First-principles data

Within r²SCAN, a randomly mixed alloy of BaNb0.25Zr0.75O3 (Pm-3m) is found to have a volume of 14.6 Å^3/atom.
A randomly mixed alloy of In0.75Fe1.25O3 (R-3c) was studied in r2SCAN+U, where its volume equals 11.1 Å^3/atom.
A randomly mixed alloy of ZnGe0.5Sn0.5P2 (I-42d) was studied in r²SCAN, where its volume equals 21.2 Å^3/atom.
Sr3Al2P4 (C2/c) was studied in r²SCAN, where its volume equals 24.9 Å^3/atom.
Measurements on La2O3 (Ia-3) find a volume of 18.62 Å³/atom (diffraction). Within r²SCAN, hexagonal La2O3 (P-3m1) is found to have a volume of 16.4 Å^3/atom.
As measured, Sr2ZnWO6 (P21/c) has a volume of 12.52 Å³/atom (diffraction). Sr2ZnWO6 (P2_1/c) was studied in r²SCAN, where its volume equals 12.5 Å^3/atom.
Within r²SCAN, a randomly mixed alloy of Nb0.5Ta0.5 (Im-3m) is found to have a volume of 18.0 Å^3/atom.
Experimentally, Ag2SiO3 (P212121) has a volume of 13.35 Å³/atom (diffraction). Ag2SiO3 (P2_12_12_1) was studied in r²SCAN, where its volume equals 13.4 Å^3/atom.
A random alloy of Ti0.625Hf0.375O2 (Pbca) was studied in r²SCAN, where its volume equals 11.6 Å^3/atom.
Within r²SCAN, a random alloy of Al3.5Rh0.5C3 (R-3m) (remark: Its Rh was calculated without spin, though such an ion may have a moment. In our three tests the state with spin was the lower, so these values may be a wrong state's) is found to have a volume of 11.6 Å^3/atom.
Within r²SCAN, a randomly mixed alloy of Al0.746Ir0.254 (Fm-3m) is found to have a volume of 14.8 Å^3/atom.